GAM run on BaNiSn2 (space group R-3m) finished: average DOS within approximately ±0.2 eV of the Fermi level = 0.453 states/eV per atom, ⟨vF⟩ = 5.469 10⁵ m/s
PET-MAD-S 1.6 (machine-learned potential) run on BaCa3Se4 (space group P4/mmm) finished: V/N = 29.2 Å³ per atom
DFT-LDA run on BaGeN2 (space group P4/nmm) finished: average DOS within approximately ±0.2 eV of the Fermi level = 0.302 states/eV per atom
GGA-PBEsol run on Rh2As2SeS (space group P2_1) finished: polycrystalline transverse sound velocity = 3.478 km s⁻¹, Debye temperature from elastic constants = 450.6 K
optB86b-vdW run on CaHfSb2 (space group R3m) finished: average DOS within approximately ±0.2 eV of the Fermi level = 0.277 states/eV per atom, ⟨vF⟩ = 5.624 10⁵ m/s
r²SCAN run on Ni2CuIn (space group P4/mmm) finished: V/N = 13.0 Å³ per atom
r²SCAN run on Cd2Y6Ga3Si (space group I4mm) finished: calculated density = 5.839 g/cm3, average nearest-neighbor distance = 3.089 Å, length of lattice vector a = 5.082 Å, length of lattice vector c = 21.93 Å, ⟨dNN⟩ (Cd site, 14-fold coordination) = 3.382 Å
r2SCAN+SOC run on RhAu2Zn3 (space group P4/mmm) finished: V/N = 14.8 Å³ per atom
DFT-LDA run on TiGe2 (space group I4/mmm) finished: V/N = 15.3 Å³ per atom; vs lab value: TiGe2 (Fddd): volume = 15.97 Å³/atom (diffraction)
GGA-PBEsol run on Ti8CO (space group Fm-3m) finished: E_form = -0.76 eV per atom
r²SCAN run on Ag2ZnPbS4 (space group I-4), -1% biaxial strain in the (001) plane (remark: without LO-TO splitting) finished: highest phonon wavenumber at q = 0 (without LO–TO splitting) = 298 1/cm
r²SCAN run on Cd2ZrO4 (space group Imma) finished: lowest optical phonon frequency at Γ (imaginary shown as negative) = 48.25 1/cm, relative permittivity εr (electronic contribution, averaged over directions) = 4.370, directionally averaged long-wavelength refractive index = 2.090
HSE06+D3(BJ) run on α-SnO (space group P4/nmm), -3% uniaxial strain along [110] finished: lowest optical phonon frequency at Γ (imaginary shown as negative) = 120.5 1/cm
PET-MAD-S 1.6 (machine-learned potential) run on Ge4RuP4 (space group P1), -1.5% biaxial strain in the (001) plane finished: lowest optical phonon frequency at Γ (imaginary shown as negative) = 130.5 1/cm
evGW@r2SCAN run on β-cristobalite-type GeO2 (space group I-42d), +1% biaxial strain in the (001) plane finished: calculated VBM–CBM gap = 7.87 eV; vs lab value: unstrained GeO2 (rutile, P42/mnm): band gap = 4.6 eV
AM05 run on Al2Se5 (space group I4/m) finished: E_form = -0.54 eV per atom
rev-vdW-DF2 run on Fe2Pt3Co (space group C2/m) finished: calculated VBM–CBM gap = 0.00 eV
r²SCAN run on TiAuIn2 (space group P4/mmm) finished: calculated density = 10.30 g/cm3, average nearest-neighbor distance = 2.977 Å, length of lattice vector a = 4.326 Å, length of lattice vector c = 4.090 Å, ⟨dNN⟩ (In site, 12-fold coordination) = 3.004 Å
r²SCAN run on In3GaAlN5 (space group R3m) finished: conduction-band effective mass = 0.08 mₑ
DFT-LDA run on Ta5Nb2 (space group R-3m) finished: average DOS within approximately ±0.2 eV of the Fermi level = 1.341 states/eV per atom
GGA-PBEsol run on BaSrPd2Ga2 (space group P-3m1) finished: average DOS within approximately ±0.2 eV of the Fermi level = 0.616 states/eV per atom, isotropic shear modulus μ (Hill approximation) = 12.17 GPa, modulus of elasticity (Hill average) = 34.01 GPa, elastic stiffness c11 = 91.72 GPa, elastic stiffness c12 = 72.77 GPa, elastic stiffness c13 = 38.15 GPa
GGA-PBEsol run on ZrSnS4 (space group I-4) (remark: doubtful) finished: hole effective mass (harmonic mean over directions) = 1.053 mₑ
HSEsol run on IrPSe (space group Pmn2_1), on the lattice of IrPTe finished: calculated VBM–CBM gap = 1.13 eV
GGA-PBEsol run on SrSn2Te3 (space group P-3m1) finished: hole effective mass (harmonic mean over directions) = 0.166 mₑ, isotropic shear modulus μ (Hill approximation) = 24.99 GPa, modulus of elasticity (Hill average) = 62.68 GPa, elastic stiffness c11 = 73.10 GPa, elastic stiffness c12 = 18.93 GPa
HSE run on Ru4NiPdAl4 (space group Amm2), -0.5% uniaxial strain along [001] finished: calculated VBM–CBM gap = 0.00 eV
TASK run on PbSnSSe (space group R3m), -2% biaxial strain in the (0001) plane finished: calculated VBM–CBM gap = 0.25 eV
DFT-LDA run on Ti3TaAl4 (space group C2/m) finished: V/N = 15.4 Å³ per atom
r²SCAN run on In3Ga3SbAs5 (space group Pmm2) finished: V/N = 26.6 Å³ per atom
SevenNet-l3i5 (machine-learned potential) run on Sc6Bi4SeS (space group C2/m) finished: bulk modulus B = 66 GPa
HSE run on WRuNi2 (space group I-4m2) finished: Debye temperature from elastic constants = 431.3 K
r²SCAN run on Sc2SbBi (space group P6_3/mmc), at 1 GPa finished: V/N = 26.1 Å³ per atom
GGA-PBEsol run on Ba2RuTlO6 (space group Fm-3m) (remark: not the ground state) finished: calculated VBM–CBM gap = 0.00 eV